Formula & Symmetry & System & Theory & Remark & Calculated E_g^dir [eV] & expt. \\
\hline
Ruddlesden-Popper Sr2SnO4 & I4/mmm & +0.8% biaxial strain in the (110) plane & HSE06@PBE & - & 4.747 & unstrained Sr2SnO4 (Cmce): optical gap 4.6 eV (roughly, at an unstated temperature, by optical absorption) \\
Ag5Cl4Br & I4/mmm & - & PBEsol0 & - & 4.444 & - \\
T2-MgAl2C2 & - & biaxially strained by -1.6% in the (11-20) plane & GGA-PBEsol & - & 2.799 & - \\
Sn2SSe3 & P-3m1 & biaxially strained by -1.5% in the (0001) plane & PBE+D3(BJ) & - & 0.757 & - \\
MgZn2O3 & Imm2 & - & HSE06@PBE & - & 3.257 & MgZn2O3 (alloy, P63mc): band gap 3.99 eV (film, optical transmission) \\
Cu2InGaO4 & P-3m1 & - & GGA-PBE & - & 0.857 & - \\
rocksalt magnesium selenide & - & - & GW (G₀W₀@PBE) & - & 3.675 & MgSe (zinc blende, F-43m): band gap 4.05 eV (300 K) \\
SiTeO4 & Cmmm & at 10 GPa & HSE06@PBE & - & 1.637 & - \\
titanium orthosilicate & Cmmm & constrained to the SiGeO4 lattice & GGA-PBE & - & 1.085 & - \\
ScInGa2O6 & P-3m1 & (10-10) in-plane biaxial strain of -3%, no out-of-plane cell relaxation & GGA-PBEsol & - & 2.770 & - \\
HfSnO4 & P2/c & -2.4% biaxial strain in the (010) plane & HSE06@PBE & - & 5.041 & - \\
epsilon-lutetium sulfide & - & under uniaxial strain of -2% in the [11-20] direction & GGA-PBEsol & - & 2.550 & - \\
SnSi2O6 & C2 & +0.8% biaxial strain in the (001) plane & PBE0@PBE & - & 6.202 & - \\
Mn2P2S3Se3 & Cm & biaxially strained by -1.5% in the (001) plane & DFT-LDA & - & 0.635 & - \\
PbMgSeTe & P3m1 & - & GGA-PBE & - & 1.310 & - \\
W3MoS8 & P-6m2 & under uniaxial strain of -1.2% in the [0001] direction & B3LYP & - & 2.480 & Mo0.25W0.75S2 (alloy, P63/mmc): optical gap 1.9 eV (1 layer, reflectance contrast at room temperature) \\
CdGaS2Cl & P2/m & - & MS2 & - & 1.087 & - \\
Zn4S3Se & Pm & - & r²SCAN & - & 2.456 & - \\
LiScSTe & Pmm2 & -2% biaxial strain in the (001) plane & r²SCAN0 & doubtful: the step to a band edge, which was taken from another method's bands, may not hold here & 1.657 & - \\
Pb2HfTiO6 & Pmm2 & - & GGA-PBE & - & 2.445 & - \\
In2AlP2As & P3m1 & - & r²SCAN & - & 1.119 & - \\
zinc oxide & - & - & DFT-LDA & - & 1.054 & band gap 3.37 eV (wurtzite, bulk) \\
B3 aluminum phosphide & - & - & PBE0 & - & 4.831 & smallest direct gap 3.62 eV \\
CSiO4 & P21 & - & GGA-PBE & - & 5.822 & - \\
Pb3GeO4 & Cm & under 3 GPa pressure & r²SCAN+rVV10 & - & 1.705 & - \\
Y2InGaO6 & P-6m2 & - & HSEsol & - & 4.139 & - \\
Ag6BiSbSe6 & R3 & - & HSE06@PBE & - & 1.939 & - \\
WMoTe4 & - & 2D form, under an in-plane biaxial strain of +0.8% & PW91 & doubtful: the k-points may have missed a band edge, or a crossing of bands & 1.000 & - \\
BaPbTi2O6 & I4mm & biaxially strained by +1% in the (110) plane & GGA-PBE & - & 2.142 & - \\
Ca2LaTaO6 & Pmm2 & - & HSE & - & 4.020 & - \\
Sn4S5Se3 & P3m1 & biaxially strained by -1.5% in the (0001) plane & DFT-LDA & doubtful: the gap is so narrow that the bands may be crossed or inverted & 0.556 & unstrained SnS1.25Se0.75 (alloy, P-3m1): optical gap 1.71 eV (300 K, piezoreflectance) \\
PbCdSe2 & R-3m & at 1 GPa & HSE & - & 1.324 & - \\